Computed values

Q: What does MACE-MPA-0 (machine-learned potential) give for the (010) surface of PZT 50/50 (Pb₂ZrTiO₆) (Amm2) (8.0 Å film)?
A: The γ_surf is 0.64 J/m².

Q: What does GGA-PBEsol give for a 2D sheet of C₂P₂Te?
A: The average DOS within approximately ±0.4 eV of the Fermi level is 0.219 states/eV per atom.

When Te (P3121) is measured, the volume is 33.94 Å³/atom (diffraction).
Q: What does SCAN give for Te (P3121)?
A: The volume per atom is 33.7 Å3/atom.

Task: estimate the r²SCAN result for a neutral silicon-on-platinum antisite defect in PtHfSi₂ (Pmn2₁) (32-atom cell, from the pure elements) (remark: doubtful: it includes the strain energy of another functional's geometry).
Answer: formation energy 2.76 eV

Measurements on TiO2 (phase not stated) find an electron affinity of 4.8 eV (single crystal, (110) face, derived from measured work function minus bulk Fermi level depth, UPS and conductivity).
Q: What does PBEsol+U give for the (110) surface of TiO2(B) (C2/m) (10.6 Å film)?
A: The electron affinity (EA) is 4.08 eV.

Q: What does GGA-PBEsol give for MoGeSi (I4mm)?
A: The heat of formation is -0.40 eV per atom.

Task: estimate the GFN1-xTB (tight binding) result for GeSi₃C₄ (P4̄3m).
Answer: volume per atom 11.5 Å3/atom

Task: estimate the r²SCAN result for a (0001)-oriented hexagonal vanadium disilicide surface (12.6 Å film).
Answer: average DOS within approximately ±0.2 eV of the Fermi level 0.403 states/eV per atom, spin polarization near the Fermi level -3.38 % and largest local spin magnetic moment μ_spin 1.329 μB

Q: What does AM05 give for selenium replacing sulfur in cobalt disulfide (CoS₂) (Pa3̄) (12.5% Se)?
A: The average DOS within approximately ±0.4 eV of the Fermi level is 0.737 states/eV per atom, the spin polarization near the Fermi level is 2.24 % and the largest local spin magnetic moment μ_spin is 0.253 μB.

Task: estimate the r²SCAN result for Au substituting for Ru in TiNbRu2 (P4/mmm) (1 in 16).
Answer: substitutional energy 1.26 eV

Q: What does GGA-PBEsol give for the (001) surface of TaB (Cmcm) (6.3 Å film)?
A: The average DOS within approximately ±0.2 eV of the Fermi level is 0.365 states/eV per atom.

Task: estimate the GGA-PBE result for a (112̄0)-oriented Hg₂MgS₂Se surface (P3m1) (8.4 Å film).
Answer: ionization potential 5.75 eV

Q: What does AM05 give for C40 tantalum digermanide?
A: The average DOS within approximately ±0.2 eV of the Fermi level is 0.375 states/eV per atom.

Task: estimate the GGA-PBEsol result for aluminum replacing gallium in A15 GaNb₃ (Pm3̄n) (1 in 8).
Answer: lattice parameter a 5.122 Å, ⟨d⟩ from the doped site to its 12 NNs 2.866 Å and ΔV_atom/V_atom 0.164 %

Q: What does GGA-PBEsol give for InAl₃N₄ (P4̄3m)?
A: The calculated maximum gap around the Fermi energy is 2.306 eV and the calculated gap between the highest occupied and lowest unoccupied levels is 2.306 eV.

Task: estimate the PET-OMat-S (machine-learned potential) result for a (112̄0)-oriented Be₂CaCS surface (P3m1) (3.4 Å film).
Answer: γ_surf 0.55 J/m²